Calculated properties

At the r2SCAN level, vanadium disilicide in Fddd, #70 (remark: without LO-TO splitting) shows a highest Γ-point phonon frequency of 484 cm^-1.
According to mBJ, LaMnSbO6 in P312, #149 has an effective mass of electrons of 2.13 mₑ.
At the evGW0@r2SCAN level, wadsleyite (dimagnesium silicate) in Imma, #74 shows a calculated VBM–CBM gap of 8.11 eV. Measurements on Mg2SiO4 (forsterite, Pnma) find a band gap of 8.7 eV (300 K, normal-incidence specular reflectance).
At the HSE06 level, Ni5SiAs in P4/mmm, #123 (+1% uniaxial strain along [001], other dimensions held) shows a lowest optical phonon frequency at Γ (imaginary shown as negative) of 139.4 cm^-1.
According to PBEsol, strontium dioxide in Cmcm, #63 (+1% biaxial strain in the (001) plane) has a volume of 17.3 Å³/atom. Experimentally, unstrained SrO2 (I4/mmm) has a volume of 13.76 Å³/atom (diffraction).
According to PBEsol, AlScCu2O2Te2 in P4mm, #99 has an electronic density of states near the Fermi level (within about 0.2 eV) of 0.239 states/eV per atom.
At the MS0 level, tantalum diphosphide in Immm, #71 shows a volume of 16.0 Å³/atom.
According to MACE-MPA-0 (machine-learned potential), Na2YAgI6 in R3, #146 has a heat of formation of -1.27 eV per atom.
According to r2SCAN, Al3P2As in Pmn2_1, #31 (remark: doubtful) has an effective mass of electrons of 0.32 mₑ.
According to PBEsol, In4GaAs4Sb in R3m has a lowest optical phonon frequency at Γ (imaginary shown as negative) of 26.93 cm^-1.
According to r2SCAN, aluminium monosulfide in Pnnm, #58 (remark: without LO-TO splitting) has a highest Γ-point phonon frequency of 505 cm^-1.
At the PBEsol level, InSbF6 in C2/m, #12 shows a mean high-frequency relative permittivity of 2.787 and an orientationally averaged refractive index in the long-wavelength limit of 1.669.
At the SevenNet-0 (machine-learned potential) level, ScPt2In in Fm-3m, #225 shows a heat of formation of -0.93 eV per atom.
At the r2SCAN level, Be2TeO in Cm, #8 shows a volume of 16.7 Å³/atom.
At the DD-RSH-CAM level, CaMgAsI in R-3m, #166 (on the lattice of CaMgSbI) shows a calculated VBM–CBM gap of 3.28 eV.
According to PBEsol, ordered Sc0.75Al0.25N in Pm-3m, #221 (at 6 GPa) has a lowest optical phonon frequency at Γ (imaginary shown as negative) of 100.4 cm^-1.
According to mTASK, Ba3CaS4 in P4/mmm has a calculated VBM–CBM gap of 4.08 eV.
At the PBEsol level, CoTaO3 in R-3, #148 (on the lattice of CoVO3) shows an electronic density of states near the Fermi level (within about 0.2 eV) of 0.565 states/eV per atom, a near-EF spin polarization of -90.61 % and a max. atomic spin moment ms of 1.868 μB.
At the PET-OMat-S (machine-learned potential) level, ordered ZnS0.25Se0.5Te0.25 in P3m1, #156 shows a heat of formation of -0.64 eV per atom.
At the r2SCAN level, InAsS in P2_1/m, #11 (+1.6% uniaxial strain along [100]) shows a lattice parameter a of 4.090 angstrom, a lattice parameter b of 3.888 angstrom, a c-axis lattice parameter of 8.489 angstrom, a ρ of 5.479 g/cm^3, a mean nearest-neighbour distance of 2.534 angstrom and a smallest first-neighbour distance of sulfur of 2.544 angstrom.
At the HSE06 level, NbPtAl2 in P4/mmm (-0.75% uniaxial strain along [001]) shows a volume of 15.4 Å³/atom.
At the PBEsol level, CaPdZnGe in R3m shows a volume of 20.2 Å³/atom.
According to PET-OMAD-S+D3(BJ) (machine-learned potential), TlNaS in P4/nmm, #129 (remark: doubtful: the cell is unstable against strain in DFT) has an elastic modulus C11 of 52.81 GPa, an elastic modulus C12 of 21.89 GPa, an elastic modulus C13 of 23.09 GPa, an elastic modulus C33 of 67.44 GPa and an elastic modulus C44 of -6.78 GPa.
According to PBEsol, yttrium disilicide in I4/mmm, #139 (remark: without LO-TO splitting) has a highest Γ-point phonon frequency of 489 cm^-1.
According to r2SCAN+D3(BJ), La2YScO6 in P-6m2, #187 has a volume of 19.5 Å³/atom.
According to r2SCAN, YScNb2O8 in P2 (remark: doubtful: the cell and its end members may not have kept one structure) has an excess enthalpy over a mechanical mixture of P2/c ScNbO4 and P2/c YNbO4 of 26.43 meV/atom.
At the EAM (force field) level, Pt2Pd2CoNi3 in C2/m, #12 shows a Debye temperature from elastic constants of 297.0 K.
At the PBEsol level, Rb2PtF4Cl2 in I4/mmm, #139 (on the lattice of Cs2PtF4Cl2) (remark: without LO-TO splitting) shows a highest Γ-point phonon frequency of 552 cm^-1.
According to LDA, TiTa2V3C3 in P3m1, #156 has an electronic density of states near the Fermi level (within about 0.2 eV) of 0.660 states/eV per atom.
According to MS1, AgGaSiSe4 in I-4, #82 has an effective mass of electrons of 0.22 mₑ.
According to SCAN+rVV10, PtTeCl2 in P21/m (remark: doubtful: it includes the strain energy of another functional's geometry) has a heat of formation of -0.66 eV per atom.
According to PBEsol, Cu2Al in I4/mmm, #139 has a calculated VBM–CBM gap of 0.00 eV.